- Be3ZnS2Se2 [R3m], (0001) plane strained biaxially by -1.5%: TM theoretical smallest direct gap 2.695 eV
- LiCdPTe4 [I-4]: r²SCAN+rVV10 theoretical smallest direct gap 1.407 eV
- NaH2N [P-421m], (001) plane strained biaxially by -1%: HSE06+D3 theoretical smallest direct gap 4.085 eV, E_strained − E_unstrained 0.432 meV per atom, average of the two in-plane principal stresses (tension taken as positive) -0.567 GPa
- omeiite (OsAs2): r²SCAN theoretical smallest direct gap 1.083 eV
- wolframite-type ScNbO4 [P2/c]: HSE06 theoretical smallest direct gap 5.179 eV [experimental value: band gap 4.8 eV (monoclinic wolframite-type, powder, UV-vis diffuse reflectance)]
- B1 yttrium nitride, -3% strain applied along the [001] axis: optB88-vdW (remark: doubtful: the gap is so narrow that the bands may be crossed or inverted) theoretical smallest direct gap 0.493 eV [experimental value: unstrained YN (Fm-3m): smallest direct gap 1.45 eV (powder, optical absorption edge)]
- B2NP [P3m1], (10-10) plane strained biaxially by +3%: HSE06 theoretical smallest direct gap 1.374 eV, E_strained − E_unstrained 28.23 meV per atom, average of the two in-plane principal stresses (tension taken as positive) 16.59 GPa
- In5PSb4 [I-4]: HSE12 theoretical smallest direct gap 0.632 eV
- SrBe2As2 [I4/mmm]: sX-LDA theoretical smallest direct gap 1.066 eV
- SrGa2Se2Te2 [Cccm], on the lattice of BaGa2Se2Te2: rev-vdW-DF2 theoretical smallest direct gap 1.136 eV
- LiSnP [R-3m], same cell size and shape as LiSnAs: r²SCAN (remark: doubtful: the gap is so narrow that the bands may be crossed or inverted) theoretical smallest direct gap 0.117 eV
- Na2CsNbO4 [I-42m], (001) plane strained biaxially by -2%: HSE06 theoretical smallest direct gap 5.437 eV, E_strained − E_unstrained 3.828 meV per atom, average of the two in-plane principal stresses (tension taken as positive) -1.699 GPa